Simulation summary

formula & symmetry & method & remark & result & measured \\
\hline
chalcopyrite As$_{2}$SiZn & No. 122 & revPBE & of the electrons alone, at long wavelengths & RI 3.62; birefringence 0.0565 & refractive index 3.1 (experimental value quoted from a compilation) \\
AsNaSe$_{2}$ & No. 61 & BEEF-vdW & - & formation enthalpy -0.57 eV per atom & - \\
FeB-type SiTh & - & PET-MAD (a learned potential that was trained on r²SCAN), at its own relaxed structure and not DFT's & - & volume per atom 23.6 Å³ per atom & volume 24.08 Å³/atom (diffraction) \\
Bi$_{3}$ClO$_{4}$ & No. 15 & revPBE & - & calculated smallest direct gap 2.65 eV & - \\
Heusler Rh2MnSn & Fm-3m & LDA & in its own antiferromagnetic order & net magnetic moment μ 0.00 μ_B/atom & saturation moment per atom 0.775 μB (Heusler, 5 K) \\
hcp Sc & P63/mmc & rev-vdW-DF2 & - & longitudinal velocity of sound 5.70 km s⁻¹; transverse elastic wave velocity 3.28 km s⁻¹; Debye temperature (Θ$_{D}$) 376 K & longitudinal speed of sound 5.57 km/s (polycrystal, transducer transit time), transverse speed of sound 3.07 km/s, Debye temperature 345.3 K \\
chalcostibite CuS$_{2}$Sb & - & r²SCAN-L & - & volume per atom 21.2 Å³ per atom & volume 20.69 Å³/atom (diffraction) \\
intermetallic HfAg & No. 129 & PET-MAD (a learned potential that was trained on r²SCAN), at its own relaxed structure and not DFT's & - & formation enthalpy -0.11 eV per atom & - \\